Formula	Space group	System	Method	Remark	Result	observed
trigonal ordered MoTe0.5Se1.5	P3m1	-	r2SCAN meta-GGA	-	r2SCAN high-frequency relative permittivity 14.20	-
monoclinic Na2ZrS3	C2/m	-	r2SCAN's bands fitted to HSE06's (with spin-orbit coupling)	-	electronic band gap used (HSE06 hybrid functional, spin-orbit effects included) 2.65 eV	-
(01-12) ilmenite-type MgTiO3 surface	-	-	r2SCAN+U	-	surface formation energy 1.36 J/m²	-
cubic LiMgPdSn	F-43m	-	r2SCAN+rVV10	-	atomic volume 16.7 Å^3/atom	volume = 16.54 Å³/atom (diffraction)
LiNbO3-type ZnSnO3	R3c	temperature: 300, bands: hse06, carriers: electrons, doping: 19	AMSET (r2SCAN's bands fitted to HSE06's, without spin-orbit coupling)	-	AMSET-calculated electron mobility μ_e at 300 K 192 cm² V⁻¹ s⁻¹; AMSET-calculated n-type mobility at 300 K along the axis with the second-highest mobility 193 cm² V⁻¹ s⁻¹; relative contribution of polar optical phonons to electron scattering in the pure crystal at 300 K 95 %; electron POP scattering rate at 300 K (undoped crystal) 35.7 per ps; electron mobility at n = 10¹⁹ cm⁻³ and 300 K (AMSET) 175 cm² V⁻¹ s⁻¹; electrical conductivity at an electron concentration of 10¹⁹ cm⁻³ and 300 K (AMSET) 281 S/cm	ZnSnO3 (amorphous): electron mobility = 30 cm²/(V s) (film, equal parts ZnO and SnO2)
Ag2InBS4	I-4	-	r2SCAN meta-GGA	-	lattice thermal conductivity along the a axis at 300 K from the Boltzmann transport equation with r2SCAN 0.71 W/(m·K); κ_ph(300 K) parallel to b from the Peierls–Boltzmann equation at the r²SCAN level 0.71 W/(m·K); c-axis lattice thermal conductivity at 300 K from the Boltzmann transport equation with r2SCAN 0.48 W/(m·K); phonon mean-free-path at a normalised accumulated thermal conductivity of 0.5 at 300 K (Peierls–Boltzmann equation, r²SCAN) 3.9 nm; isotropic average of the lattice thermal conductivity tensor at 300 K without isotopic disorder (phonon Boltzmann equation, r2SCAN meta-GGA) 0.64 W/(m·K); Γ_4ph/Γ_total of heat-carrying phonons at 300 K (r2SCAN, BTE) 29.0 %	-
tetragonal TaNb2B2	P4/mbm	-	the bands' velocities (r2SCAN, with PBEsol's spin-orbit correction)	-	r2SCAN plasma energy including any spin-orbit correction 4.52 eV	-
tetragonal SnVO4	I4_1md	temperature: 300	Boltzmann equation in r2SCAN+U	without scattering by spins	κ_l,avg (300 K, phonon BTE, r2SCAN+U) 4.51 W/(m·K); smallest principal value of the r2SCAN+U lattice thermal conductivity tensor at 300 K 4.30 W/(m·K); r2SCAN+U Boltzmann-transport phonon thermal conductivity anisotropy factor (highest/lowest direction) at T = 300 K 1.15	-